Computed values

Crystal; Symmetry; Case; Functional; Remark; Calculated energy gap [eV]; measured
(100)-oriented Sc2CoSi2 surface; P4/mbm; thickness t = 9.1 Å; HSE06; -; 0.0; -
(110)-oriented Ti2MoAu surface; P4/mmm; thickness t = 6.8 Å; HSE06; -; 0.0; -
(11-20)-oriented Ca3N2 surface; P-3m1; thickness t = 7.7 Å; HSE06; -; 1.3; bulk Ca3N2 (α, anti-bixbyite, Ia-3): band gap = 1.55 eV
(010)-oriented Sc3PTe surface; P21/m; thickness t = 7.8 Å; HISS+SOC; -; 0.0; -
HfNbSn; I4/mmm; (001) surface, 22.7 Å film; HSE06; -; 0.0; -
MgNiO3; Pnma; -; PBEsol; -; 0.0; -
HfZrN2; P63/mmc; -; r2SCAN; -; 0.0; -
Rh8Pd; I4/mmm; -; r2SCAN+rVV10; -; 0.0; -
(010)-oriented Ca4PBr5 surface; C2/m; thickness t = 6.2 Å; PBEsol; -; 1.1; -
(11-20)-oriented MgHfAs2 surface; R-3m; thickness t = 7.6 Å; HSE06; -; 0.8; -
MgScCu2; -; slab cut parallel to the (10-10) plane, ≈11-Å-thick layer with the outermost Cu substituted by Ag, indices in the ordered crystal's lattice basis; HSE06; -; 0.0; -
(110)-oriented KO surface; Cmce; thickness t = 7.2 Å; PBEsol; -; 1.4; -
TaSiTe; P4/nmm; -; HSE06+D3(BJ); -; 0.0; -
Gd2Si2O7; P21/c; (010) surface, 5.5 Å film; HISS; -; 5.9; -
LaMn2SiN; Cmcm; (100) surface, 5.7 Å film; PBEsol+DMFT; not the ground state; 0.0; -
ThTi2O6; C2/m; -; HSE06; -; 4.7; -
In4AlPSb4; I-4m2; -; M06-SX; -; 0.7; -
(001)-oriented SnS surface; P4/nmm; thickness t = 11.8 Å; HISS; -; 1.6; bulk SnS (orthorhombic (GeS-type, Pnma)): band gap = 1.16 eV (single crystal, 20 K, x-polarised optical absorption)
LaAu2ZnAl2; P-3m1; -; LDA; -; 0.0; -
RuPt2Al4; R-3m; (11-20) surface, 10.5 Å film; PBEsol; -; 0.0; -
Au6CuAgSn6; R3; -; PBEsol; -; 0.0; -
(10-10)-oriented Mg6Rh2Pd surface; P-3m1; thickness t = 7.8 Å; HSE06; -; 0.0; -
Ir2As2TeSe; P21; -; SCAN0; -; 2.5; -
TeSe2; C2/m; ultrathin sheet, 3 monolayers; MVS; -; 1.3; -